Computed values

Cd₅HgS₄Se₂ (P3m1, No. 156) | B3PW91 | calculated minimum direct energy gap: 1.706 eV
ordered Cs₀.₅Rb₀.₅H₂N (Pm, No. 6), biaxially strained by +1.5% in the (001) plane | HSE | calculated minimum direct energy gap: 3.293 eV
CsKPdH2 (R3m), on the lattice of CsRbPdH2 | HSEsol | calculated minimum direct energy gap: 2.661 eV
NaAlAsH (P63mc) | HSE | calculated minimum direct energy gap: 3.349 eV
AlGa₂N₃ (Imm2, No. 44) | GGA-PBEsol | calculated minimum direct energy gap: 2.416 eV; vs experiment: AlGa2N3 (alloy, P63mc): band gap = 4.09 eV (film, photoluminescence peak)
Pb₂Zn₃S₃Se₂ (R3m, No. 160), at the lattice parameters of Hg₂Zn₃S₃Se₂ | HSE | calculated minimum direct energy gap: 1.506 eV
ordered In₀.₄Ga₀.₆P (I4̄m2, No. 119) | HSE | calculated minimum direct energy gap: 1.938 eV; vs experiment: In0.4Ga0.6P (alloy, F-43m): band gap = 1.85 eV (approximate, 30-35 nm film made by In ion implantation into GaP(111) and annealing)
InGaZnO4 (R3m), at 5 GPa | DD-r²SCANH | calculated minimum direct energy gap: 4.193 eV; vs experiment: InGaZnO4 (R-3m) at ambient pressure: band gap = 3.5 eV (single crystal)
ScInW2N6 (Pm), -3% biaxial strain in the (100) plane | HSEsol | calculated minimum direct energy gap: 2.502 eV | energy difference ΔE with respect to the unstrained lattice: 18.55 meV per atom | mean biaxial stress (tension positive): -7.126 GPa
ordered Mg₀.₂₅Cd₀.₂₅Hg₀.₅S (I4̄2m, No. 121) | HISS | calculated minimum direct energy gap: 2.166 eV | directional harmonic mean hole mass ⟨1/mh*⟩⁻¹: 0.403 m_0 | Voigt–Reuss–Hill shear modulus: 19.70 GPa | Young's modulus E in the Hill approximation: 53.61 GPa | stiffness matrix element C11: 79.96 GPa | stiffness matrix element C12: 57.62 GPa
cubic RuTe₂, P = 1 GPa | HSE | calculated minimum direct energy gap: 1.015 eV
CuInGeS₄ (I4̄, No. 82), at the lattice parameters of CuInSiS₄ | r²SCAN | calculated minimum direct energy gap: 1.691 eV